Calculations on AlAsS2Se2 in P-4, No. 81 (uniaxial strain ε = +2% along [110]) with PET-OMat-S+D3(BJ) (machine-learned potential) yield a cell volume per atom of 26.0 Å³ per atom.
With PBEsol, we obtain for CrNaSe2 in R-3m, No. 166 a cell volume per atom of 20.2 Å³ per atom. Experimentally, CrNaSe2 (R-3m) has a volume of 20.50 Å³/atom (300 K, diffraction).
Calculations on Ba2AsTaO6 in Fm-3m, No. 225 with TPSS yield a cell volume per atom of 14.4 Å³ per atom.
Calculations on FeMgO2 in Pmmm, No. 47 with MACE-MPA-0 (machine-learned potential) (remark: doubtful) yield a cell volume per atom of 10.6 Å³ per atom.
Calculations on SnGeSiN4 in Pm, No. 6 (+3% equibiaxial strain in (100)) with PBE yield a cell volume per atom of 13.7 Å³ per atom.
With PBEsol, we obtain for Ga3AlP3As in Cm a cell volume per atom of 20.8 Å³ per atom.
Calculations on ordered ZnTe0.5Se0.5 in P3m1, No. 156 with Stillinger-Weber (force field) yield a cell volume per atom of 25.6 Å³ per atom.
Calculations on Al10MoTi5 in P4mm, No. 99 with r2SCAN yield a cell volume per atom of 15.6 Å³ per atom.
Calculations on L12 MnPt3 in Pm-3m with PET-OMat-S (machine-learned potential) yield a cell volume per atom of 15.1 Å³ per atom. When it is measured, the volume is 14.80 Å³/atom (diffraction).
Calculations on ordered BaSe0.5S0.5 in P4/mmm, No. 123 (+1.2% equibiaxial strain in (001)) with MACE-MPA-0+D3(BJ) (machine-learned potential) yield a cell volume per atom of 35.1 Å³ per atom.
Calculations on ordered Ta0.5Nb0.5W in P2/m, No. 10 with PBEsol yield a cell volume per atom of 16.5 Å³ per atom.
Calculations on ordered Zr0.5Ti0.5Si2 in F222, No. 22 with MS2 yield a cell volume per atom of 15.3 Å³ per atom.
Calculations on HfNb2TiC4 in C2/m (-1.5% biaxial strain in the (100) plane) with MACE-MPA-0 (machine-learned potential) yield a cell volume per atom of 11.2 Å³ per atom.
With PBEsol, we obtain for Ga3NSb2 in P3m1, No. 156 a cell volume per atom of 22.6 Å³ per atom.
With PET-OMat-S (machine-learned potential), we obtain for GeSb2SeTe3 in Imm2, No. 44 (external pressure of 3 GPa) a cell volume per atom of 29.3 Å³ per atom.
Calculations on Ni2CoFe in Pmm2, No. 25 (uniaxial strain ε = -1% along [001]) with MEAM (force field) yield a cell volume per atom of 11.2 Å³ per atom.